DFT results

Cs2Hg2ZnSnSb4 in C222 by HSE -> V/N 39.2 Å3/atom
delafossite CuRhO2 in R-3m, #166 by r2SCAN+rVV10 -> net magnetization 0.00 μB per atom
LuCuO2 in P6_3/mmc, #194 by r2SCAN, from the elastic constants -> polycrystalline longitudinal sound velocity 4.93 km s⁻¹, polycrystalline transverse sound velocity 2.26 km s⁻¹, Debye characteristic temperature from elastic data 299 K
SbNOF6 (10-1) surface in P1, #1 by r2SCAN+rVV10 -> surface energy per unit area 0.18 J/m²
TlAgZn2As2Se6 in I222, #23, temperature: 300 by r²SCAN -> c-axis lattice thermal conductivity at 300 K from the Boltzmann transport equation with r2SCAN 0.35 W/(m K)
Na2Cd3GeTe3Se3 in P1 by r²SCAN -> net magnetization 0.00 μB per atom
LaGaAlN3 in Cc, #9 by r²SCAN -> theoretical Eg (direct) 2.40 eV
Mn2Co in I4/mmm, #139 by r²SCAN -> crystallographic density Dx 7.45 g/cm³, atomization energy per atom 3.96 eV/atom, electronic density of states at the Fermi level N(EF) 0.151 per eV per atom
CaRh2O4 (100) surface in Fd-3m, #227 by r²SCAN -> ionization potential 4.06 eV
Yb2Al2O5 in Pnma, #62 by r²SCAN -> V/N 11.4 Å3/atom
4H-Ge (10-11) surface in P6_3/mmc, #194 by r²SCAN -> surface energy per unit area 1.16 J/m² [observed: Ge (Fd-3m): surface energy 1.06 J/m² ({111} implied)]
La2InF in P4/nmm, #129 by r²SCAN -> crystallographic density Dx 6.19 g/cm³, atomization energy per atom 4.49 eV/atom, electronic density of states at the Fermi level N(EF) 0.458 per eV per atom
Sc3Os3Ge2B (10-11) surface in P-62m, #189 by r²SCAN -> surface energy per unit area 2.17 J/m²
Pd5Au2O8 in C2/m, #12 by r²SCAN -> crystallographic density Dx 8.79 g/cm³, E_compound − E_competing phases 41 meV/atom, atomization energy per atom 3.73 eV/atom
Hf3CN in R3m, (0001) surface by r²SCAN -> surface energy per unit area 2.26 J/m²
diaspore (AlO(OH)) by a symmetry test for piezoelectricity -> largest squared coupling factor of the longitudinal thickness mode 0.0 %, d33,max 0.0 pC/N, magnitude of the longitudinal piezoelectric coefficient d33 along c 0.0 pC/N, largest e33 over all crystal orientations 0.00 C/m², largest thin-film transverse piezoelectric coefficient e31,f 0.00 C/m², maximum piezoelectric voltage constant g33 0.0 mV m/N
ZrO2 in P4_2/nmc, #137 by DD-r2SCANH with spin-orbit coupling -> theoretical VBM–CBM gap 6.39 eV [observed: band gap 5.8 eV (tetragonal)]
NdTaO4 in Cmc2_1, #36 by r2SCANh (remark: without LO-TO splitting) -> highest Γ-point phonon frequency 843 cm-1
Pb2Bi2O7 in Cc, #9 by HSE -> theoretical VBM–CBM gap 1.49 eV
CsInZrTe3 in P2_1/c, #14 by r²SCAN -> crystallographic density Dx 5.15 g/cm³, atomization energy per atom 3.58 eV/atom, electronic density of states at the Fermi level N(EF) 0.17 per eV per atom
TiAlB4 in P6/mmm, #191 by anisotropic Eliashberg theory in r2SCAN -> Tc within anisotropic Migdal-Eliashberg theory at the r2SCAN level 0.0 K
Mg2MoB6 in P6/mmm, #191 by r²SCAN -> V/N 9.0 Å3/atom
Cs9Pt3In5 in P-6m2, #187, wavelength: 633, thickness: 10 by r2SCAN, from the optical spectrum -> ωp,intra 2.49 eV
BaC2O5 in Cm by HSE (remark: without LO-TO splitting) -> highest Γ-point phonon frequency 1748 cm-1
3C-AlN by r2SCAN+rVV10 -> E_form -1.65 eV/atom [observed: AlN (wurtzite, P63mc): formation enthalpy -318.4 kJ/mol (300 K)]
Ac4AsS3 in I4/mmm, #139 by r²SCAN -> V/N 29.7 Å3/atom
CsSmW2O8 (11-2) surface in C2/c, #15 by r2SCAN+rVV10 -> surface energy per unit area 0.86 J/m²
scheelite-type YVO4 by r2SCAN+rVV10 -> shear modulus G 66 GPa, E-modulus 173 GPa [observed: YVO4 (I41/amd): Young's modulus 133 GPa]
(NH4)2PbBiTe2F3 in R3m, #160 by HSE -> theoretical Eg (direct) 2.06 eV
AgCuB2Se4 in P222_1, #17 by AMSET without the carriers' screening of phonons (r2SCAN's bands fitted to HSE06's, with spin-orbit coupling) -> AMSET-calculated electron mobility μe at 900 K 31 cm²/Vs, AMSET-calculated power factor (PF) at 900 K, maximised over electron concentration 7.8 μW/(cm K²), n-type Seebeck coefficient S (10¹⁹ cm⁻³, 900 K, AMSET) -352 μV/K, zT_max (n-type, 900 K, assumed κ_lat) 0.57, electron drift mobility along the second-best axis at T = 900 K from AMSET 32 cm²/Vs, Fröhlich scattering rate for electrons in the pristine material at 900 K 83.2 per ps
MoO3 in Cmcm, #63, no spin by HSE -> theoretical VBM–CBM gap 3.03 eV [observed: MoO3 (orthorhombic layered, Pnma): band gap 3.0 eV]
BaGe4O9 in P321, #150, temperature: 300 by Boltzmann equation in r2SCAN -> average frequency-normalised phonon broadening at 300 K at the r2SCAN level 1.3 %, ratio of coherence conductivity κc to total lattice thermal conductivity κL at 300 K (BTE with the r2SCAN functional) 14.60 %